Compound, Space group, System, Method, Remark, Result, expt.
SnSiGeO6, P1, -, r2SCAN meta-GGA, -, computed smallest direct gap 3.833 eV, -
hexagonal C40 titanium disilicide, -, -, DFT (PBEsol), -, density of states within about 0.2 eV of the Fermi level 0.419 states/eV per atom; shear modulus (Hill average) 122.7 GPa; Young's modulus (Hill average) 291.0 GPa; elastic constant C11 343.0 GPa; elastic constant C12 57.60 GPa; elastic constant C13 43.49 GPa, "TiSi2 (Fddd): shear modulus 116.9 GPa (single crystal, Hill average of Nakamura's measured elastic constants), Young's modulus 260 GPa"
In8SeS4Te3, Cmm2, -, DFT (PBEsol), -, longest distance from In to its first shell of neighbours 4.245 Å, -
TlCl, Fm-3m, "+2.25% uniaxial strain along [001], other dimensions held", DFT (PBE), without LO-TO splitting, top optical phonon 60 cm⁻¹, "unstrained TlCl (CsCl type, Pm-3m): zone-centre TO phonon 7.5 meV (4 K)"
In2GaAlO6, R3, +1.5% (11-20) biaxial strain, SevenNet-l3i5 (machine-learned potential), -, volume 11.2 Å³ per atom, -
PbZnH4, P4/mmm, -, DFT (PBEsol), doubtful: it relaxed to a cell whose proportions differ from the given one's by over 8%, lowest optical phonon at the zone centre (negative if imaginary) -505.4 cm⁻¹, -
zinc selenide, P4/nmm, -, PBE+D3(BJ), -, bulk modulus 30 GPa, "ZnSe (zincblende, F-43m): bulk modulus 62 GPa (ultrasonic)"
InSi2TaO8, I-4m2, -, HSE06@PBE, -, computed band gap 5.56 eV, -